Q: What does PBE give for ThRu3Si2 in P6/mmm (compare: mixture)?
A: The PBE band gap is 0.00 eV.

Q: What does r²SCAN give for monoclinic Gd2O3 in C2/m?
A: The bulk modulus B is 146 GPa.
Experimentally, Gd2O3 (C2/m) has a bulk modulus of 114 GPa (powder, sonic resonance).

Q: What does r²SCAN give for ZnPt(CN)<sub>6</sub> in Fm-3m?
A: The V/N is 21.1 A^3/atom.

Q: What does r2SCAN+rVV10 give for RhTe<sub>4</sub> in P2<sub>1</sub>/c?
A: The magnetization M is 0.00 μ_B/atom.

Task: estimate the HSEsol result for RbMgAs in P4/nmm.
Answer: E<sub>f</sub> -0.77 eV/atom

Task: estimate the PBE result for NaGd<sub>5</sub>S<sub>8</sub> in I-4.
Answer: magnetization M 0.50 μ_B/atom

Task: estimate the r²SCAN result for Li<sub>2</sub>W<sub>2</sub>P<sub>3</sub>Cl in P6<sub>3</sub>/mmc.
Answer: V/N 15.3 A^3/atom

Task: estimate the r²SCAN result for La<sub>2</sub>NH<sub>3</sub> in R3m.
Answer: E<sub>f</sub> -0.97 eV/atom

Task: estimate the DD-r2SCANH with spin-orbit coupling result for CsRb<sub>2</sub>Au<sub>3</sub>As<sub>2</sub> in R-3m.
Answer: E<sub>g</sub>^dir − E<sub>g</sub> (DD-r2SCANH) 0.07 eV

Q: What does r2SCAN+rVV10 give for EuH<sub>2</sub>S<sub>2</sub> in R-3m?
A: The site magnetic moment (max.) is 6.88 Bohr magnetons, the μ_0M_s is 0.89 T and the E(lowest non-FM order) − E(FM) is 3 meV per magnetic atom.

Task: estimate the PBE result for Cs3LiBS4 in P-1.
Answer: calculated band-gap energy 2.25 eV

Q: What does PBE give for zirconium monobromide in C2/m?
A: The E<sub>f</sub> is -0.84 eV/atom.

Q: What does PBE give for CsSrVO<sub>4</sub> in P2<sub>1</sub>/m?
A: The magnetization M is 0.00 μ_B/atom.

Q: What does r2SCAN+U give for CoHfF<sub>6</sub> in P-1?
A: The V/N is 11.2 A^3/atom.

Q: What does r2SCAN+rVV10 give for ZnSc<sub>2</sub>Te<sub>4</sub> in Fd-3m?
A: The magnetization M is 0.00 μ_B/atom.

Task: estimate the PBEsol+DMFT at 600 K with J = 0.44 eV and a fixed double counting result for Y<sub>2</sub>Co<sub>9</sub>Ni<sub>6</sub>Cu<sub>2</sub> in R-3m (j: 0.44, double counting: fixed, kelvin: 600).
Answer: DMFT magnetic-ion character of the band-edge states (lesser of the two edge values, 0 if there is no gap or a broad band defines it) 0.0 %